Calculated properties

We ran HSE06 hybrid DFT on Se-site Sb (Sb_Se) (site 2 of 5) in Cd₆Zn₂Se₅Te₃ (P3m1) (substitution level 1/15) (remark: doubtful) and found that its calculated widest gap near the Fermi level is 0.929 eV, its net spin moment of the cell is 0.000 μB and its largest spin moment on one atom is 0.000 μB.
We ran r2SCAN meta-GGA on neutral antisite Nb on the Hf sublattice (Nb_Hf) in AlHfNbO₆ (P4₂nm) (supercell size: 36 atoms) and found that its calculated widest gap near the Fermi level is 1.883 eV and its calculated gap between filled and empty levels is 0.695 eV.
When Sn substituting for Al (site 1 of 2) in Al2TaNbO8 (Cm) (1 in 8) is calculated with HSE06 hybrid DFT (remark: doubtful: the cells may be in different spin or electronic states, so their differences needn't come from the stated change), the calculated widest gap near the Fermi level is 4.495 eV, the net spin moment of the cell is 0.000 μB and the largest spin moment on one atom is 0.242 μB.
We ran HSE06 hybrid DFT on the neutral Mn vacancy (V_Mn) (site 2 of 2) in Mn₂FeTaO₆ (R3) (supercell size: 40 atoms) and found that its calculated widest gap near the Fermi level is 1.976 eV, its calculated gap between filled and empty levels is 1.976 eV, its net spin moment of the cell is 23 μB and its largest spin moment on one atom is 4.342 μB.
We ran DSH on MnBiVO₅ (P-1) and found that its calculated widest gap near the Fermi level is 4.816 eV, its calculated gap between filled and empty levels is 4.816 eV and its largest spin moment on one atom is 4.666 μB. In experiments on it, the band gap is 1.8 eV (powder, diffuse reflectance).
When RbBr₂Cl (P-1) is calculated with HSE06 hybrid DFT, the calculated widest gap near the Fermi level is 3.499 eV and the calculated gap between filled and empty levels is 3.499 eV.
When neutral antisite In on the Al sublattice (In_Al) (site 1 of 2) in ordered In₀.₆Al₀.₄Sb (Cm) (supercell size: 30 atoms) is calculated with HSE06 hybrid DFT, the calculated widest gap near the Fermi level is 0.889 eV and the calculated gap between filled and empty levels is 0.889 eV.
We ran DD-RSH-CAM on Al-site vanadium in AlN (substitution level 1/36) (remark: doubtful) and found that its calculated widest gap near the Fermi level is 6.011 eV. As measured, undoped AlN (wurtzite, P63mc) has a band gap of 6.0 eV (300 K).
We ran DFT (PBEsol) on S-site Bi (Bi_S) (4-fold site) in Li₅PS₄Cl₂ (Amm2) (6.25% Bi doping) and found that its calculated widest gap near the Fermi level is 0.868 eV and its calculated gap between filled and empty levels is 0.198 eV.
We ran HSE06 hybrid DFT on Zn-site In (In_Zn) in BeZnSi₂As₄ (I-4) (substitution level 1/4) and found that its calculated widest gap near the Fermi level is 1.738 eV and its calculated gap between filled and empty levels is 0.000 eV.
We ran DD-r2SCANH on Si-site Mo (Mo_Si) in Mg₂SiO₄ (Fd-3m) (substitution level 1/8) (remark: doubtful) and found that its calculated widest gap near the Fermi level is 5.835 eV. Experiment gives undoped Mg2SiO4 (forsterite, Pnma) a band gap of 8.7 eV (300 K, normal-incidence specular reflectance).
When ordered MoS₁.₅Se₀.₅ (P-6m2) is calculated with HSE06+D3(BJ), the calculated widest gap near the Fermi level is 1.237 eV and the calculated gap between filled and empty levels is 1.237 eV. As measured, MoS1.5Se0.5 (alloy, P63/mmc) has an optical gap of 1.79 eV (1 layer, photoluminescence).
We ran r2SCAN+rVV10 on Fe substituting for Pb in α-PbO2 (Pbcn) (25% Fe) and found that its calculated widest gap near the Fermi level is 0.202 eV and its calculated gap between filled and empty levels is 0.000 eV. Experimentally, undoped PbO2 (β, P42/mnm) has an optical gap of 1.7 eV.
We ran HSE06+D3(BJ) on InGa₂AlSe₄ (P3m1) and found that its calculated widest gap near the Fermi level is 1.553 eV and its calculated gap between filled and empty levels is 1.553 eV.
When Pb-site Li (Li_Pb) (next to 6 Se) in ordered PbSe₀.₄Te₀.₆ (C2/m) (substitution level 1/15) is calculated with DFT (PBEsol), the calculated widest gap near the Fermi level is 0.611 eV and the calculated gap between filled and empty levels is 0.000 eV.
We ran r2SCAN meta-GGA on Si-site B (B_Si) in MgCu₂SiSe₄ (Pmn2₁) (substitution level 1/4) and found that its calculated widest gap near the Fermi level is 1.519 eV and its calculated gap between filled and empty levels is 0.000 eV.
When Ag-site Cu (Cu_Ag) in tetragonal AgGaS₂ (substitution level 1/8) is calculated with BEEF-vdW, the calculated widest gap near the Fermi level is 1.087 eV and the calculated gap between filled and empty levels is 1.087 eV. In experiments on undoped AgGaS2 (I-42d), the band gap is 2.7 eV.
When neutral antisite Ta on the Te sublattice (Ta_Te) (next to 3 Cu and 1 Ta) in Cu₆TaVTe₈ (P-4m2) (supercell size: 32 atoms) is calculated with HSE06 hybrid DFT, the calculated widest gap near the Fermi level is 0.852 eV, the calculated gap between filled and empty levels is 0.852 eV, the net spin moment of the cell is 1 μB and the largest spin moment on one atom is 0.600 μB.
We ran HSE06 hybrid DFT on CsCaI₃ (Cmcm) and found that its calculated widest gap near the Fermi level is 4.606 eV and its calculated gap between filled and empty levels is 4.606 eV.
We ran HSEsol on CuBC₄N₄ (P-43m) and found that its calculated widest gap near the Fermi level is 4.881 eV and its calculated gap between filled and empty levels is 4.881 eV.
We ran rVV10 on Bi substituting for Cd in CdHg5S6 (P1) (1 in 4) and found that its calculated widest gap near the Fermi level is 0.998 eV and its calculated gap between filled and empty levels is 0.000 eV.
We ran r2SCAN+D3(BJ) on a neutral interstitial Xe atom (Xeᵢ) in alpha-Bi₂SeO₅ (supercell size: 32 atoms) and found that its calculated widest gap near the Fermi level is 3.071 eV and its calculated gap between filled and empty levels is 3.071 eV.
When scheelite-type YVO₄ is calculated with HSE06 hybrid DFT, the calculated widest gap near the Fermi level is 4.370 eV and the calculated gap between filled and empty levels is 4.370 eV. As measured, YVO4 (I41/amd) has a band gap of 3.78 eV (optical absorption).
We ran DD-PBE0 on Ge-site Si (Si_Ge) in wurtzite-derived MgGeN₂ (substitution level 1/8) and found that its calculated widest gap near the Fermi level is 4.844 eV and its calculated gap between filled and empty levels is 4.844 eV. Measurements on MgGeN2 (Pna21) find a band gap of 4.28 eV (film, optical transmittance).
We ran vdW-DF-C09 on Ag-site Au (Au_Ag) (site 2 of 2) in LiAg₂SbSe₄ (I-4) (substitution level 1/8) and found that its calculated widest gap near the Fermi level is 0.794 eV and its calculated gap between filled and empty levels is 0.113 eV.
We ran HSE06 hybrid DFT on a neutral native In interstitial (Inᵢ) in InCuFe₂Se₄ (I-42m) (supercell size: 32 atoms) and found that its calculated widest gap near the Fermi level is 0.249 eV, its calculated gap between filled and empty levels is 0.249 eV, its net spin moment of the cell is 1 μB and its largest spin moment on one atom is 3.509 μB.
When a sheet of GeSb2Te4 is calculated with DFT-LDA, the calculated widest gap near the Fermi level is 0.247 eV and the calculated gap between filled and empty levels is 0.247 eV.
We ran r2SCAN+rVV10 on In-site Pb (Pb_In) (site 2 of 3) in In₃Al₅P₆As₂ (Pm) (substitution level 1/6) and found that its calculated widest gap near the Fermi level is 0.463 eV and its calculated gap between filled and empty levels is 0.000 eV.
We ran r2SCAN meta-GGA on neutral antisite Ga on the Al sublattice (Ga_Al) in ScGa₃Al₂N₆ (P-4m2) (supercell size: 48 atoms) and found that its calculated widest gap near the Fermi level is 2.795 eV and its calculated gap between filled and empty levels is 2.795 eV.
When In-site Hg (Hg_In) (site 1 of 2) in MgIn₂Se₄ (I-4) (substitution level 1/10) is calculated with r2SCAN meta-GGA (remark: doubtful: the moment doesn't fit the electron count, so bands are partly filled on this k-mesh), the calculated widest gap near the Fermi level is 1.703 eV and the calculated gap between filled and empty levels is 0.000 eV.
When a neutral native Cd interstitial (Cdᵢ) in KAg₃CdC₆N₆ (P312) (supercell size: 34 atoms) is calculated with PBE0 (remark: doubtful), the calculated widest gap near the Fermi level is 2.193 eV.
We ran HSE06 hybrid DFT on Fe substituting for In in delafossite AgInO2 (R-3m) (14.3% Fe) (remark: doubtful) and found that its calculated widest gap near the Fermi level is 1.707 eV. When undoped AgInO2 (α, delafossite, R-3m) is measured, the band gap is 1.9 eV.